Ta5NbS8 [Pm] by PET-MAD-S 1.6 (machine-learned potential) -> S-wave velocity of the polycrystalline material 2.834 km s⁻¹, Debye temperature derived from elastic moduli 349.2 K
Ag2PO4 [Fddd], (001) surface, 14.8 Å film by LDA -> work function Φ 7.37 eV
Mg3Y4Ru2 [P2/m], (110) surface, 3.4 Å film by HSE06 (remark: doubtful: it includes the strain energy of another functional's geometry) -> specific surface energy 1.05 J m⁻²
VPO5 [P4/nmm] by GGA-PBEsol -> isotropic shear modulus μ (Hill approximation) 36.18 GPa, Young's modulus (Voigt–Reuss–Hill average) 89.31 GPa, single-crystal elastic constant C11 231.9 GPa, single-crystal elastic constant C12 83.51 GPa, single-crystal elastic constant C13 22.68 GPa, single-crystal elastic constant C33 28.91 GPa
Pb4SnSe2Te3 [Imm2] by GGA-PBEsol -> volume per atom 31.0 Å³ per atom
elpasolite CrNaRb2F6, substitutional Ba on the Rb site, 1 in 6 by GGA-PBEsol -> total magnetization of the cell 10 μB, maximum atom-resolved spin moment 2.830 μB
L12 CuAu3, substitutional Sb on the Au site, 1 in 24 by PET-OMat-S (machine-learned potential) -> ΔE_sub 0.45 eV
MnS2 [R-3m], nanosheet, 1 layer by LDA -> calculated bandgap energy 0.00 eV [observed: bulk MnS2 (Pa-3): band gap = 2.0 eV (approximate value quoted from Zhou et al.)]